DFT results

G0W0 with spin-orbit coupling gives BaGaF₅ (P2₁2₁2₁, orthorhombic) a calculated bandgap of 10.70 eV.

r2SCAN+rVV10 gives Y₃Cu₃Sb₄ (P1, triclinic) (NM calculation) a density ρ of 6.93 g/cm3, an E_coh of 4.28 eV per atom and a D(EF) of 0.092 per eV per atom.

r2SCAN predicts that TbAg₈Al₄ (I4/mmm, tetragonal) has an atomic volume of 17.6 Å³/atom.

r2SCAN+rVV10 predicts that PbCd12Zn3Se16 (I-43m) has an incompressibility of 54 GPa.

r2SCAN gives the (101̄4) surface of BaCu₂GeS₄ (P3₁21, trigonal) (remark: on (10−14), C next to Ba and Cu, H to S) a DFT-r2SCAN energy of side-by-side CH₄ dissociation products of 0.93 eV.

r2SCAN predicts that Rb2MgGeTe4 (I-42m) has a formation energy from the elements of -0.86 eV per atom.

r2SCAN predicts that Ta₂Co₃Si (P6₃/mmc, hexagonal) (remark: the magnetic order is undecided) has a net magnetic moment μ of 0.07 μ_B/atom.

RPBE predicts that Ta3W4 (I4/mmm) (remark: −2.28 eV on another face) has an energy of oxygen adsorption with the revised Perdew–Burke–Ernzerhof (RPBE) functional of -2.02 eV.

In the lab, YAs (Fm-3m) shows a density of 5.59 g/cm³ (cubic) and a cohesive energy of 1043 kJ/mol (heats of formation). r2SCAN+rVV10 gives B1 yttrium arsenide a density ρ of 5.56 g/cm3, a ΔE vs. competing phases of -294 meV per atom, an E_coh of 5.53 eV per atom and a D(EF) of 0.08 per eV per atom.

PBE0 predicts that BaLa₂F₈ (P1̄, triclinic) (NM calculation) has an atomic volume of 14.9 Å³/atom.

HSE06 predicts that ordered CdSn₀.₅Si₀.₅N₂ (Pmn2₁, orthorhombic) has a calculated bandgap of 1.39 eV.

r2SCAN predicts that a neutral vacancy on the O sublattice in La4310 (I4/mmm, tetragonal) (O-rich conditions) has a defect formation energy of 2.08 eV.

r2SCAN predicts that the (110) surface of La₃BiO₆ (Ibca, orthorhombic) has a surface energy per unit area of 0.73 J/m2.

DD-r2SCANH with spin-orbit coupling gives Na₂Sn(SeO₄)₂ (R3̄m, rhombohedral) an Eg^dir − Eg (DD-r2SCANH) of 0.59 eV.

r2SCAN predicts that SrAu₁₁In (C2/m, monoclinic) has a ΔEad(COOH) − ΔEad(HCOO) from DFT with r²SCAN of 0.688 eV.

r2SCAN+rVV10 gives Y7CuI12 (R-3) (remark: the magnetic order is undecided) a maximum magnetic moment on an individual atom of 0.14 μ_B, a μ_0M_s of 0.01 T and a magnitude of the spin polarization at the Fermi level of 8 %.

r2SCAN gives an interstitial Sc atom in orthorhombic indium molybdate (remark: with one In atom pushed out of its site) a relaxation volume Ω_rel of an interstitial scandium atom of 11.9 Å^3.

Experimentally, Sc4C3 (I-43d) has a bulk modulus of 157 GPa. r2SCAN gives Sc₄C₃ (I4̄3d, cubic) an incompressibility of 118 GPa.

r2SCAN predicts that hexagonal ditantalum nitride (P3̄1m, trigonal) has a surface energy of the most stable facet and termination of 2.41 J/m2 and a work function Φ for the most stable facet and termination of 4.13 eV.

r2SCAN predicts that bismuth copper oxytelluride (P4/nmm, tetragonal) has a density ρ of 8.84 g/cm3, a ΔE vs. competing phases of 24 meV per atom and an E_coh of 3.42 eV per atom.

r2SCAN+rVV10 gives YRh₃B₂ (P6/mmm, hexagonal) a density ρ of 8.94 g/cm3, a ΔE vs. competing phases of -4 meV per atom, an E_coh of 6.51 eV per atom and a D(EF) of 0.36 per eV per atom.

PBEsol gives Sr₂NiGe₃ (Fmmm, orthorhombic) an incompressibility of 60 GPa.

r2SCAN gives Al₂SiSe (I4̄2d, tetragonal) an energy of the next band above the CBM at the same k-point, relative to the CBM of 0.08 eV, a smallest separation ΔE_min to the next band for near-edge hole states of 0.00 eV, an effective hole mass mh* along the direction of smallest mass of 0.52 m_e, a highest hole effective mass in any crystal direction of 0.80 m_e, a magnitude of the exchange splitting of the valence band edge of 0.00 eV and a splitting between the top two valence bands at the VBM of 0.45 eV.

r2SCAN predicts that ZrCo₃B₂ (P6/mmm, hexagonal) has a density ρ of 7.90 g/cm3, a ΔE vs. competing phases of 59 meV per atom, an E_coh of 5.82 eV per atom and a D(EF) of 0.43 per eV per atom.

r2SCAN gives Ir₃S₈ (R3̄, rhombohedral) a formation energy from the elements of -0.44 eV per atom.

r2SCAN predicts that Ta₂AlC MAX phase (P6₃/mmc, hexagonal) has a degree of elongation of the equilibrium particle shape of 1.2, a flatness of the minimum-surface-energy crystal shape of 1, a Wulff area fraction of the main facet family of 47 %, a weighted surface energy of the Wulff shape of 2.48 J/m2, a formation energy E_f of 5 nm NPs of -0.309 eV per atom and an equilibrium crystal shape (ECS) sphericity Ψ of 0.93.

r2SCAN predicts that Ti₂SiB (P6₃/mmc, hexagonal) has a formation energy from the elements of -0.53 eV per atom.

r2SCAN, without spin-orbit coupling, over all directions predicts that dolomite-type SrSn(BO₃)₂ has a CBM effective mass of 0.66 m_e.

r2SCAN predicts that Y₃ScO₆ (R3̄, rhombohedral) (remark: without LO-TO splitting) has a maximum zone-center phonon frequency (no LO-TO splitting) of 636 cm-1.

r2SCAN gives BaZn2(AsO4)2 (P21/c) a net magnetic moment μ of 0.00 μ_B/atom.

r2SCAN predicts that the (310) surface of PbTi2O6 (Pbcn) has a surface energy per unit area of 1.06 J/m2.

r2SCAN+rVV10 predicts that NdNiSnH (Pnma, orthorhombic) has a formation energy from the elements of -0.68 eV per atom.